Simulation summary

Y5FeAg4 intermetallic (P4/mmm) / PBEsol / mass density: 7.018 g/cm^3 / mean NN distance: 3.042 Å / a: 3.483 Å / lattice parameter c: 18.18 Å / first-shell ⟨d⟩ at the Y site: 3.249 Å
NbMnFeGa intermetallic (P-43m) / PBEsol / lowest zone-center optical phonon frequency (negative if imaginary): 147.5 1/cm
C2H12F6N6Ti (C2/m), at p = 8 GPa / PET-OMat-S+D3(BJ) (machine-learned potential) (remark: without LO-TO splitting) / top zone-centre optical mode: 3611 1/cm
Ga2STe2 (C2/m) / r2SCAN+D3(BJ) / volume: 30 Å³ per atom
MoMnNi2 intermetallic (I4/mmm) / r2SCAN+rVV10 (remark: doubtful) / E_f: 0.0 eV per atom
Ag2AsOF5 (Imm2), (001) biaxial strain, ε = -1% / HSE06 / strong optical absorption onset E_onset at 10 μm⁻¹: 7.330 eV / reflectance at 589 nm: 3.375 % / n(589 nm): 1.450 / extinction coefficient k at 589 nm: 0.000 / n(193 nm): 1.557 / extinction coefficient k at 193 nm: 0.074
Tm3PbSi (thulium lead silicide) (Pm-3m) / PBEsol / density of states N(E) averaged over approximately EF ± 0.2 eV: 5.338 states/eV per atom / spin polarization near EF: -92.27 % / largest atomic spin magnetic moment: 1.387 μ_B
CuCNSe (P63mc), keeping the CuCNS lattice / PBEsol / strong optical absorption onset E_onset at 10 μm⁻¹: 2.933 eV / reflectance at 589 nm: 22.78 % / n(589 nm): 2.825 / extinction coefficient k at 589 nm: 0.047 / n(193 nm): 1.665 / extinction coefficient k at 193 nm: 0.912
C12H4Cl4S4 (P21/c), at p = 3 GPa / r2SCAN+D3(BJ)-ATM / calculated VBM–CBM gap: 2.3 eV
Pt3Se4Te2 (Cm), at 6 GPa / HSE06+D3(BJ) / calculated VBM–CBM gap: 0.0 eV
V2O5 (vanadium oxide) (P-1) / GW (G₀W₀@HSE06) / calculated Eg^dir: 4.551 eV [lab value: V2O5 (Pmmn): smallest direct gap 2.3 eV (powder, diffuse reflectance)]
BaNiPb3 intermetallic (I4mm), keeping the BaPdPb3 lattice / vdW-DF-C09 / calculated VBM–CBM gap: 0.0 eV
TaAs (tantalum arsenide) (I41md), under uniaxial strain of -1% in the [100] direction / PBEsol / volume: 17 Å³ per atom
Mg3S2Te (P63mc) / HSE06 / calculated VBM–CBM gap: 2.3 eV
Ga2AlB2As5 (Cm), +1% biaxial strain in the (010) plane / MACE-MPA-0 (machine-learned potential) / volume: 20 Å³ per atom
Cu2GaAlSe4 (copper gallium aluminum selenide) (Aem2), (001) biaxial strain, ε = +1.2% / SG4 / energy relative to the unstrained structure: 1.362 meV per atom / mean in-plane normal stress in the tension-positive convention: 0.879 GPa
La2CrAlO6 (lanthanum chromium aluminum oxide) (P4/mmm) / r2SCAN+rVV10 (remark: not the ground state) / directionally averaged hole effective mass (harmonic mean): 1.739 m_0 / largest atomic spin magnetic moment: 2.431 μ_B
Cd2Zn2STe3 (R3m) / PET-OMAD-S (machine-learned potential) / lowest zone-center optical phonon frequency (negative if imaginary): 26.79 1/cm
BC2V6 (R-3) / PBEsol+DMFT / largest screened d-shell local moment in the paramagnetic phase: 0.120 μ_B / largest instantaneous d-shell magnetic moment: 1.775 μ_B / quasiparticle mass enhancement 1/Z: 1.187
Ca2Cu3PdGe2P2 (C2), (001) biaxial strain, ε = +0.8% / BEEF-vdW / density of states N(E) averaged over approximately EF ± 0.2 eV: 0.267 states/eV per atom
MgPb2ZnTe4 (magnesium lead zinc telluride) (R3m) / MACE-MPA-0 (machine-learned potential) / volume: 39 Å³ per atom
AuIn3As2S2 (P-4m2) / HSE06 / calculated Eg^dir: 0.205 eV
CrPt4 intermetallic (P-1), biaxially strained by -3.6% in the (100) plane, cell otherwise fixed / MACE-MPA-0 (machine-learned potential) / energy relative to the unstrained structure: 71.67 meV per atom / mean in-plane normal stress in the tension-positive convention: -23.48 GPa
Hf3Nb3Pt2 intermetallic (Pmm2) / vdW-DF2 / density of states N(E) averaged over approximately EF ± 0.2 eV: 0.772 states/eV per atom
Cu4CdHgI8 (copper cadmium mercury iodide) (Amm2) / LDA (remark: doubtful: it includes the strain energy of another functional's geometry) / E_f: -0.5 eV per atom
8H-SiC (P63mc), +3.6% shear strain between [11-20] and [1-100] / GFN1-xTB (tight binding) / calculated VBM–CBM gap: 2.0 eV [lab value: unstrained SiC (8-layer polytype, P63mc): band gap 2.8 eV (optical)]
MnPd2Ga intermetallic (Fm-3m) / r²SCAN / density of states N(E) averaged over approximately EF ± 0.2 eV: 0.426 states/eV per atom / average vF: 7.739 10⁵ m/s / spin polarization near EF: -17.51 % / largest atomic spin magnetic moment: 4.004 μ_B
Sr2NiH4 (strontium nickel hydride) (I4/mmm) / HSE06 / volume: 14 Å³ per atom
RbCrS2O8 (P-3) / vdW-DF2 / volume: 14 Å³ per atom
Pd3Pt2Fe3 intermetallic (R-3m), keeping the Co3Pt2Fe3 lattice / r²SCAN / density of states N(E) averaged over approximately EF ± 0.2 eV: 0.561 states/eV per atom / spin polarization near EF: -48.14 % / largest atomic spin magnetic moment: 3.215 μ_B
FeCo4Pd intermetallic (P3m1) / PET-OMat-S (machine-learned potential) / Voigt–Reuss–Hill shear modulus: 80.07 GPa / Hill-averaged Young's modulus: 201.0 GPa / elastic stiffness constant C11: 261.1 GPa / elastic stiffness constant C12: 96.17 GPa / elastic stiffness constant C13: 60.84 GPa / elastic stiffness constant C33: 274.9 GPa
ZrSnPt2Se8 (P1) / rev-vdW-DF2 / volume: 24 Å³ per atom